Calculated properties

Compound  Symmetry  System  measured  Method  Computed E_gap [eV]
HgZnGeS4  I-4  -  -  r2SCAN  1.71
SrNb2V2O11  Cm  -  band gap 2.01 eV (powder, UV-vis diffuse reflectance)  HSE06  3.70
BaGa2Cl4  P4/mmm  -  -  HSE06  2.59
Na3Hg6Sn4F23  P1  -  -  r2SCAN  2.65
Rb3H2(OH)  Cmc21  -  -  HSE06  4.54
Ba3SnSe3S  R3m  -  -  r2SCAN  1.44
CsCuTiSe3  Cmc21  -  -  r²SCAN+rVV10  0.53
Mg2RuH6  C2/m  -  -  HSE06  4.57
RbAu  Pm-3m  start: r²SCAN  -  GW (G₀W₀@r²SCAN)  1.54
Ba2Au  Pnma  -  -  r2SCAN  0.00
KGaO2  Ima2  -  -  DD-r²SCANH with spin-orbit coupling  6.60
CsNiI3  P63/mmc  -  optical gap 1.47 eV (powder, diffuse reflectance)  HSE06  2.60
Na2Ba2O  Ibam  -  -  r2SCAN  0.00
NaGe2As2  R-3m  -  -  r²SCAN+rVV10  0.00
ScVNi6  P63/mmc  -  -  r2SCAN  0.00
LiBiSe2  Fdd2  -  -  HSE06  0.96
ScMgPtTl  F-43m  -  -  r2SCAN  0.00
Cs2Pb2O3  I213  -  -  an optimally tuned hybrid with spin-orbit coupling  2.26
beryllium oxide  Pnnm  -  BeO (wurtzite, P63mc): band gap 10.6 eV  HSE06  9.41
Na5Sr4Nb7O24  R3  -  -  DD-r²SCANH with spin-orbit coupling  5.09
NaAuO2  Pmna  -  -  HSE06  2.64
LaAgO2  I41/amd  -  -  r2SCAN  0.65
Y4C2SeI2  P-3m1  -  -  r²SCAN+rVV10  0.40
TiFe6Si  P4/mmm  -  -  r2SCAN  0.00
CaHI  P4/nmm  -  -  rev-vdW-DF2  3.10
NaPaKr2Cl6  P312  -  -  r²SCAN+rVV10  3.10
RbK2PdF5  Pnma  -  -  r²SCAN+rVV10  1.99
PdP2O6  Pmna  -  -  r2SCAN  2.21
BaCu2S2  P-3m1  -  BaCu2S2 (α, Pnma): band gap 2.3 eV  HSE06  1.79
LaTiSbO6  P312  -  -  HSE06  4.69
PtSbSe  P212121  -  -  r2SCAN  0.00
CaHgO2  R-3m  -  -  HSE06  3.81